Task: estimate the r2SCAN result for a Ge substitutional on Ga (Ge_Ga) (4-fold site) in Y2Ir4NiGa3 in #21 (1 in 9).
Answer: unit-cell edge length a 5.805 Å, b-axis length 5.815 Å, unit-cell edge length c 10.32 Å, average distance from the dopant site to its 4 nearest neighbors 2.433 Å and change in average atomic volume 0.214 %

Experiment gives Li2CdGeS4 (Pmn21) an optical gap of 3.1 eV (at an unstated temperature, by diffuse reflectance).
Q: What does SCAN give for Li2CdGeS4 in #42?
A: The calculated band gap is 2.7 eV.

Task: estimate the HSE06 result for the Y6In2N(111) surface in #225 (5.5 Å film).
Answer: DOS within ~0.2 eV of EF 1.069 states/eV per atom

Task: estimate the PBEsol result for a B substitutional on Si (B_Si) (next to 4 Si) in GeSi2 in #10 (12.5% B).
Answer: calculated energy gap between occupied and unoccupied states 0.000 eV

Task: estimate the PBEsol result for the Zr4NiGe(100) surface in #97 (9.7 Å film).
Answer: work function 3.1 eV

Q: What does r2SCAN+D3(BJ)-ATM give for a neutral N interstitial in Rh4ZnGe2 in P4/mmm (28-atom cell, from the pure elements)?
A: The defect formation enthalpy ΔHf is 2.5 eV.

Q: What does PBEsol give for MnFeB3 in Cmcm?
A: The cell volume per atom is 7 Å³/atom.

Q: What does PBEsol give for the ordered Cd0.8Zn0.2Se0.2Te0.8(11-20) surface in #160 (6.7 Å film)?
A: The VBM depth below vacuum is 5.3 eV.

Task: estimate the r2SCAN result for ordered MnFe2Mg0.5Zn0.5N in #139.
Answer: mass density 6.384 g/cm^3, mean nearest-neighbour distance 2.083 Å, unit-cell edge length a 5.372 Å, unit-cell edge length c 8.129 Å, average distance from Zn to its 12 nearest neighbors 2.750 Å and average distance from Mg to its 12 nearest neighbors 2.750 Å

Q: What does N12-SX give for Rb2AgCoCl6 in #164?
A: The calculated band gap is 2.7 eV.

Q: What does HSE06 give for BeCd3S4 in #215?
A: The calculated maximum gap around the Fermi energy is 2.790 eV and the calculated energy gap between occupied and unoccupied states is 2.790 eV.

Task: estimate the PBEsol result for neutral interstitial Sr (Sr_i) in ordered Ba0.5Sr0.125Ca0.375 in #123 (32-atom cell).
Answer: DOS within ~0.4 eV of EF 1.482 states/eV per atom